First-principles data

* magnesium tantalum nickel antimonide Mg₂TaNi₃Sb₃ (space group Cc, No. 9): r2SCAN electron effective mass along a direction 14° from [001] 0.77 m0, electron eff. mass (14° off the (100) normal) 0.98 m0, electron effective mass along b 1.0 m0
* Sr2Cu3AgSn4 (space group P-4m2): r2SCAN mean Bader atomic volume of strontium 19.7 Å^3, mean Bader atomic volume of copper 18.8 Å^3, mean Bader atomic volume of silver 22.8 Å^3, mean Bader atomic volume of tin 27.5 Å^3
* intermetallic CoPd₆Cu (space group P4/mmm, No. 123): r2SCAN electron occupation of the 3d subshell per cobalt atom 7.5, mean energy of the filled cobalt 3d states measured from the Fermi level -2.83 eV, electron occupation of the 4d subshell per palladium atom 9.3, mean energy of the filled palladium 4d states measured from the Fermi level -2.76 eV, electron occupation of the 3d subshell per copper atom 9.8, mean energy of the filled copper 3d states measured from the Fermi level -2.08 eV
* magnesium vanadium oxide MgV₂O₄ (space group Cm, No. 8): r2SCAN+U volume 11 Å^3/atom; vs measured: MgV2O4 (Fd-3m): volume = 10.66 Å³/atom (diffraction)
* intermetallic Y₂Ag₃Zn (space group Pmm2, No. 25): r2SCAN E_form -0.3 eV per atom
* LiCd2CrF8 (space group Cmmm): r2SCAN+U electron occupation of the 4d subshell per cadmium atom 9.9, VBM-referenced center of mass of the occupied Cd 4d partial DOS -6.10 eV, electron occupation of the 3d subshell per chromium atom 3.8, VBM-referenced center of mass of the occupied Cr 3d partial DOS -1.90 eV, electron occupation of the 2p subshell per fluorine atom 5.7, VBM-referenced center of mass of the occupied F 2p partial DOS -3.33 eV
* intermetallic Pd₈Au₂Sn (space group C2/m, No. 12): r2SCAN mean Bader atomic volume of palladium 15.4 Å^3, mean Bader atomic volume of gold 17.4 Å^3, mean Bader atomic volume of tin 14.9 Å^3
* intermetallic Ti₂NbIr (space group Fm3̄m, No. 225): r2SCAN reflectivity at 450 nm 63 %, reflectivity at 550 nm 58 %, reflectivity at 633 nm 54 %, reflectivity at 650 nm 54 %